PBEsol predicts that RhMnNi2Se8 (C2/m, monoclinic) (at a pressure of 4 GPa) (remark: not the ground state) has a net moment of 0.2 μB/atom.
PBEsol predicts that LiCrS2 (P-3m1) (on the lattice of LiCrSe2) has a net moment of 0.8 μB/atom.
r2SCAN+D3(BJ) predicts that Ti2VSSe5 (P3m1, trigonal) (in the unit cell of Hf2VSSe5) has a net moment of 0.1 μB/atom.
r2SCAN gives Co2FeSi (P4/mmm, tetragonal) a net moment of 1.3 μB/atom. Experiment gives Co2FeSi (Heusler L2_1, Fm-3m) a saturation moment per atom of 1.5 μB (low temperature magnetometry).
PBEsol predicts that NbFe2Ni8 (C2/m, monoclinic) has a net moment of 0.7 μB/atom.
optB88-vdW predicts that Mn2SeTe (P3m1, trigonal) (remark: not the ground state) has a net moment of 2.5 μB/atom.
r2SCAN gives TiMnPdCd (Pmmm, orthorhombic) ((010) biaxial strain, ε = +0.75%) (remark: doubtful) a net moment of 0.4 μB/atom.
LDA+SOC gives Co3Ga (I4/mmm, tetragonal) a net moment of 0.8 μB/atom.
HSE06 gives HfVCoSi2 (I-4m2, tetragonal) a net moment of 0.9 μB/atom.
HSE06 gives FrRbMnF5 (Pmmm, orthorhombic) a net moment of 0.0 μB/atom.
LAK gives ScRhCoGe (F-43m) (at 15 GPa) a net moment of 0.3 μB/atom.
r2SCAN gives RbReO3Cl (P21/m, monoclinic) a net moment of 0.1 μB/atom.